crystal & symmetry & case & lab value & method & remark & ω$_{max}$(Γ) [1/cm] \\
\hline
1H-CaAlSi & P-6m2 & +0.5% biaxial strain in the (0001) plane & - & PBE & without LO-TO splitting & 436 \\
ordered MnSe$_{0.5}$Te$_{0.5}$ & P$\bar{4}$m2 & - & - & PBE & not the ground state; without LO-TO splitting & 193 \\
RbGeBr2I & P4/mmm & - & - & PET-OMAD-S (machine-learned potential) & without LO-TO splitting & 75 \\
zinc-blende CdSe & - & - & zone-centre TO phonon 169 cm⁻¹ (zincblende, 300 K) & r²SCAN & without LO-TO splitting & 164 \\
Mg2SiO4 & P-3m1 & +3% biaxial strain in the (10-10) plane & unstrained Mg2SiO4 (Fd-3m): highest zone-centre phonon 834 cm⁻¹ (Raman) & r²SCAN+D3(BJ) & without LO-TO splitting & 943 \\
ordered Mg$_{0.5}$Zn$_{0.5}$O & R3m & (0001)-plane biaxial strain: +1.5%, cell clamped out of plane & - & WC & without LO-TO splitting & 532 \\
wurtzite GaN & - & - & highest zone-centre phonon 692 cm⁻¹ (300 K, inelastic x-ray scattering) & RPBE & without LO-TO splitting & 662 \\
ordered Mg$_{0.75}$Zn$_{0.25}$O & Pm$\bar{3}$m & ε$_{biax}$ = +2% in the (001) plane & - & LDA & doubtful; without LO-TO splitting & 549 \\
B$_3$P$_2$As & Cmc2$_1$ & - & - & PBEsol & without LO-TO splitting & 784 \\
NiFe2 & Fm-3m & - & - & RPBE & without LO-TO splitting & 300 \\
NbTa$_2$P$_3$ & P$\bar{6}$m2 & - & - & PET-OMAD-S (machine-learned potential) & without LO-TO splitting & 397 \\
TaScPb$_2$O$_6$ & P4/mmm & - & TaScPb2O6 (Fm-3m): highest zone-centre phonon 823 cm⁻¹ (single crystal, Raman scattering) & MACE-MPA-0 (machine-learned potential) & without LO-TO splitting & 734 \\
CdCaF4 & Cmmm & - & - & PBE+U & without LO-TO splitting & 425 \\
alpha-quartz SiO2 & P3121 & -1.5% biaxial strain in the (0001) plane, other dimensions held & unstrained SiO2 (P3221): highest zone-centre phonon 1157 cm⁻¹ (1.5 K, infrared reflectivity fit) & Vashishta (force field) & without LO-TO splitting & 601 \\
Bi2Te2Se & - & sheet, +2.4% biaxial strain in its plane & - & MACE-MPA-0 (machine-learned potential) & without LO-TO splitting & 182 \\
YSeH & P$\bar{6}$m2 & ε_[11$\bar{2}$0] = -2.4%, uniaxial & - & PBEsol & without LO-TO splitting & 1189 \\
Mg2STe & P3m1 & +2% biaxial strain in the (0001) plane, other dimensions held & - & PBEsol & without LO-TO splitting & 348 \\
Cu2InAlO4 & C2/m & - & - & PBEsol & without LO-TO splitting & 706 \\
CuAuCsCl$_3$ & Ama2 & - & - & PBE & without LO-TO splitting & 285 \\
SiC & P3m1 & - & SiC (3C (zinc blende), F-43m): highest zone-centre phonon 797.5 cm⁻¹ (292 K, FTIR reflectance) & PBEsol & without LO-TO splitting & 909 \\
orthorhombic SiS$_2$ & Ibam & ε$_{biax}$ = +0.8% in the (001) plane & unstrained SiS2 (bulk chain structure of edge-sharing tetrahedra, Ibam): highest zone-centre phonon 630 cm⁻¹ (Raman) & r²SCAN+D4 & without LO-TO splitting & 626 \\
SrZnS2 & R-3m & - & - & MACE-MPA-0 (machine-learned potential) & without LO-TO splitting & 276 \\
CuAu-ordered Ga2PAs & P-4m2 & -3% biaxial strain in the (001) plane, other dimensions held & - & GFN1-xTB (tight binding) & without LO-TO splitting & 331 \\
GaBCO & - & free-standing 2D crystal & - & PBEsol & without LO-TO splitting & 1001 \\